Calculated properties

r2SCAN meta-GGA predicts that Dy2ThRu (space group #62) has a mean atomic volume of 27.4 Å^3/atom.
r2SCAN meta-GGA predicts that Sm2FeIr3 (space group #166) has a mean atomic volume of 18.0 Å^3/atom.
HSE06 hybrid DFT predicts that Y16C7NS8 (space group P-1) has a mean atomic volume of 18.7 Å^3/atom.
r2SCAN meta-GGA predicts that Sc3SiC (space group #127) has a mean atomic volume of 17.3 Å^3/atom.
r2SCAN meta-GGA predicts that Pb7In16SnO40 (space group #42) has a mean atomic volume of 14.9 Å^3/atom.
r2SCAN meta-GGA predicts that Na3Li (space group #71) has a mean atomic volume of 33.5 Å^3/atom.
r2SCAN meta-GGA predicts that ThCr2Si2-type LaCo2Si2 (space group I4/mmm) has a mean atomic volume of 16.2 Å^3/atom. When it is measured, the volume is 16.27 Å³/atom (diffraction).
r2SCAN meta-GGA gives Y3Mg2Os (space group #123) a mean atomic volume of 25.4 Å^3/atom.
r2SCAN meta-GGA predicts that AgCd2AlTe4 (space group I-42m) has a mean atomic volume of 32.9 Å^3/atom.
r2SCAN+U+rVV10 predicts that thortveitite-type Mn2V2O7 has a mean atomic volume of 12.6 Å^3/atom. Experimentally, it has a volume of 12.85 Å³/atom (diffraction).
r2SCAN meta-GGA predicts that Ga8Sn (space group #139) has a mean atomic volume of 19.1 Å^3/atom.
r2SCAN+U gives Ba2Ti6O13 (space group #12) a mean atomic volume of 12.8 Å^3/atom.
HSE06 hybrid DFT predicts that CaY2S4 (space group Pnma) has a mean atomic volume of 23.7 Å^3/atom.
r2SCAN meta-GGA gives chalcopyrite ZnSnAs2 (space group #122) a mean atomic volume of 25.3 Å^3/atom. Experimentally, it has a volume of 25.04 Å³/atom (diffraction).
r2SCAN meta-GGA predicts that CaHg3Sn (space group Pm-3m) has a mean atomic volume of 25.6 Å^3/atom.
r2SCAN meta-GGA gives LiNi4O5 (space group I4/m) a mean atomic volume of 8.7 Å^3/atom.
r2SCAN+rVV10 predicts that ZrSnF6 (space group #13) has a mean atomic volume of 13.4 Å^3/atom. Experiment gives it a volume of 13.83 Å³/atom (295 K, diffraction).
r2SCAN+U gives CrIrO4 (space group #65) a mean atomic volume of 10.2 Å^3/atom.
r2SCAN meta-GGA predicts that Heusler PrAu2In has a mean atomic volume of 22.6 Å^3/atom. Experiment gives it a volume of 21.95 Å³/atom (diffraction).
r2SCAN+rVV10 gives Tl2SrO2 (space group #166) a mean atomic volume of 20.5 Å^3/atom.
r2SCAN+rVV10 predicts that Mo3ReSb4O4F36 (space group #1) has a mean atomic volume of 14.1 Å^3/atom.
r2SCAN meta-GGA gives Mn4FeGa (space group #65) (treated as non-magnetic) a mean atomic volume of 10.9 Å^3/atom.
r2SCAN+rVV10 gives defect chalcopyrite ZnIn2Se4 a mean atomic volume of 26.8 Å^3/atom. As measured, ZnIn2Se4 (I-4) has a volume of 26.60 Å³/atom (diffraction).
r2SCAN meta-GGA predicts that Ce2MgSi2 (space group P4/mbm) has a mean atomic volume of 24.0 Å^3/atom.